DFT results

Compound & Space group & Case & Theory & Remark & Result & experimental value \\
\hline
(11$\bar{2}$0)-oriented Al$_{2}$CTe surface & R3m & 7.2 Å slab & DFT-PBE & - & surface energy 0.45 J/m2 & - \\
(10$\bar{1}$0)-oriented HfN$_{3}$Zr$_{2}$ surface & P$\bar{3}$m1 & 11.2 Å slab & DFT-r2SCAN & - & work function 3.81 eV & - \\
CaO$_{6}$PbTiZr & Pm & - & DFT-PBEsol & - & mean distance from Ti to its 5 nearest neighbours 1.925 Å; mean distance from Zr to its 5 nearest neighbours 2.037 Å & - \\
Lu2CdS4 & I41/amd & neutral S-on-Cd antisite, 28-atom cell & DFT-PBEsol & - & mean outward shift of the defect site's first shell of neighbours -0.010 Å; largest shift of a host atom 0.221 Å & - \\
rutile-type O$_{2}$W & - & - & DFT-PBEsol & - & volume 11.0 Å³/atom & O2W (P21/c): volume = 11.09 Å³/atom (diffraction) \\
WS2 & P63/mmc & sheet, 1 layer & DFT (LDA) & - & calculated band gap 1.91 eV & WS2 (tetralayer, P63/mmc): optical gap = 1.49 eV (few layers, 4 layers, 300 K, photoluminescence) \\
Sn4As3 & R-3m & - & PBE+D3(BJ) & - & volume 25.3 Å³/atom & volume = 24.76 Å³/atom (diffraction) \\
NiO & R$\bar{3}$m & - & DFT-PBEsol & - & lattice constant a 2.923 Å; lattice constant c 7.091 Å & a = 4.18 Å (NaCl type, rhombohedrally distorted) \\
N$_{4}$PSc$_{5}$ & R$\bar{3}$m & $\mathrm{C_{N}}$ (site 1 of 2), 1 out of 16 & DFT-PBE & doubtful & substitution energy 2.57 eV & - \\
InN$_{5}$Sc$_{2}$Y$_{2}$ & C2/m & - & DFT (LDA) & - & hole mass (harmonic mean over directions) 0.538 m_e & - \\
ordered Ga$_{0.5}$Al$_{0.5}$N & R3m & - & DFT (LDA) & - & calculated band gap 2.70 eV & - \\
(0 0 1)-oriented FeB-type SiTi surface & - & 7.4 Å slab & DFT-PBE & - & work function 3.79 eV & - \\
(11$\bar{2}$0)-oriented Al$_{2}$As$_{2}$GaP surface & P3m1 & 4.0 Å slab & HSE06@PBE & - & electron affinity 3.43 eV & - \\
(1 0 0)-oriented HgMg$_{2}$SeTe$_{2}$ surface & Imm2 & 4.5 Å slab & DFT-PBE & - & electron affinity 3.63 eV & - \\
ordered W$_{0.875}$Mo$_{0.125}$ & C2/m & $\mathrm{Ta_{W}}$ (site 3 of 4), 1 out of 21 & DFT-r2SCAN & - & substitution energy -0.54 eV & - \\
Cr$_{3}$GeNa$_{3}$O$_{8}$ & P2/m & neutral $\mathrm{V_{Cr}}$ (site 2 of 2), 30-site supercell & DFT-PBEsol & - & net spin moment of the cell 4 μB; largest spin moment on one atom 2.156 μB & - \\